DFT results

SnPSe in Pnna, no. 52, under biaxial strain of -1% in the (001) plane
functional: rev-vdW-DF2
electron effective mass m*: 0.47 mₑ

ordered Si0.5Ge0.5 in P3m1, no. 156
functional: DFT-PBEsol
calculated band gap: 0.44 eV
measured: Si0.5Ge0.5 (alloy, amorphous): optical gap = 1.45 eV (film, hydrogenated a-Si,Ge:H, about 50 at.% Ge, glow discharge, Tauc plot)

Mg5Ag3 in Cmmm, no. 65
functional: DFT-HSE06
calculated band gap: 0.00 eV

Pt3Ir2Co5 in P3m1, no. 156, under biaxial strain of +2.25% in the (0001) plane
functional: PET-OMat-S (machine-learned potential)
strain energy per atom: 17.12 meV per atom
average in-plane normal stress (+ tensile, − compressive): 8.621 GPa

RbIF6 in R-3m
functional: DFT (LDA)
electron effective mass m*: 2.07 mₑ

FeIr3 in I4/mmm, no. 139
functional: DFT-HSE06
mean atomic volume: 13.8 Å³ per atom

BaSrLiRuO6 in F-43m, no. 216
functional: DFT-PBEsol
density of states within about 0.2 eV of the Fermi energy: 0.530 states/eV per atom

indium oxide (In2O3) in C2/m, no. 12, at 5 GPa
functional: MS2
calculated direct band gap: 1.052 eV
measured: In2O3 (Ia-3) at ambient pressure: band gap = 2.7 eV

GeSi4C in Imm2
functional: DFT-r2SCAN
cell parameter a: 3.631 Å
cell length b: 10.89 Å
c-axis lattice parameter: 5.138 Å
volumetric mass density: 3.220 g/cm^3
average nearest-neighbour interatomic distance: 2.074 Å
shortest Si nearest-neighbour distance: 1.895 Å

C28H12F4N4O2S2 in P-1, at 2 GPa
functional: r2SCAN+D3(BJ)
longest N–neighbour distance in the first coordination sphere: 1.157 Å
volumetric strain: -9.822 %

Pb4Cu4TeSSe4 in P-1, -1.2% biaxial strain in the (100) plane
functional: DFT-r2SCAN
strain energy per atom: 1.040 meV per atom
average in-plane normal stress (+ tensile, − compressive): -0.543 GPa

UIrGa5 in P4/mmm, +1% uniaxial strain along [100]
functional: SevenNet-0 (machine-learned potential)
mean atomic volume: 18.3 Å³ per atom
measured: unstrained UIrGa5 (P4/mmm): volume = 17.96 Å³/atom (diffraction)

Li2PbGeS3Se in Cmc2_1, no. 36, Cm ordered phase, 39% dissimilar pairs
functional: DFT-HSE06
E − E(Cm order, 50% unlike pairs): 1.307 meV per atom

Cd2Zn4STe2Se3 in Cm, no. 8, under biaxial strain of -3% in the (001) plane
functional: DFT-HSE06
calculated band gap: 1.77 eV

C5H13Cl3N2Zn in P21
functional: r2SCAN+D3(BJ)
remark: doubtful: the cell isn't fully relaxed
mean atomic volume: 10.7 Å³ per atom
measured: volume = 11.21 Å³/atom (293 K, diffraction)

Al2STe2 in Imm2, no. 44
functional: HSEsol
electron effective mass m*: 0.35 mₑ

RePd5Pb in P4/mmm, no. 123
functional: DFT-PBEsol
E_form: 0.06 eV per atom

Y3Ni2MnAl3 in P-62m, no. 189, under biaxial strain of -0.75% in the (0001) plane
functional: MACE-MPA-0 (machine-learned potential)
mean atomic volume: 18.9 Å³ per atom

CsRb2TcO4 in I-42m, no. 121
functional: DFT-HSE06
remark: doubtful: the cells may be in different spin or electronic states, so their differences needn't come from the stated change
calculated direct band gap: 2.365 eV

ordered Rb0.5K0.5PbBi in P3m1, no. 156
functional: DFT-r2SCAN
mh* (harmonic average over directions): 0.250 mₑ

silver indium telluride (AgInTe2) in Amm2, no. 38
functional: DFT-r2SCAN
density of states within about 0.4 eV of the Fermi energy: 0.169 states/eV per atom
total-energy difference E − E(ordered I-42d): 67.66 meV per atom

CoNi3Si8 in Cmmm, no. 65, under biaxial strain of +0.75% in the (010) plane
functional: vdW-DF
mean atomic volume: 14.1 Å³ per atom

ZrMo3 in Fm-3m, no. 225
functional: PET-OMat-S (machine-learned potential)
speed of sound (longitudinal, polycrystalline): 5.414 km/s
speed of sound (shear waves, polycrystal): 2.504 km/s
θD from elastic constants: 326.9 K

ordered Sn0.25Si0.75C2 in P3m1, no. 156
functional: PET-MAD-S 1.6 (machine-learned potential)
E_form: 0.54 eV per atom

Y3TaO7 in Cmcm, no. 63
functional: PET-OMAD-S (machine-learned potential)
mean atomic volume: 13.0 Å³ per atom
measured: Y3TaO7 (C2221): volume = 13.17 Å³/atom (diffraction)

Sr2Ge3Se8 in C2/m, no. 12
functional: LAK
remark: doubtful: it includes the strain energy of another functional's geometry
E_form: -0.63 eV per atom

ordered Al0.5In0.5SiTe3 in P312, no. 149
functional: DFT (LDA)
electron effective mass m*: 0.21 mₑ

Pb3CdS4 in P4/mmm
functional: DFT-HSE06
calculated band gap: 0.72 eV

Mg2FeO4 in Cmmm, no. 65, up-up-down magnetic order
functional: DFT (LDA)
net spin moment: 0.10 μB/atom

KSbF6 in R-3, on the lattice of KUF6
functional: DFT-PBEsol
bulk modulus K: 7 GPa

ScPd2Sb in Fm-3m
functional: DFT-HSE06
calculated band gap: 0.00 eV

Pt2Al in Pnma, +1% biaxial strain in the (100) plane
functional: DFT-r2SCAN
mean atomic volume: 14.8 Å³ per atom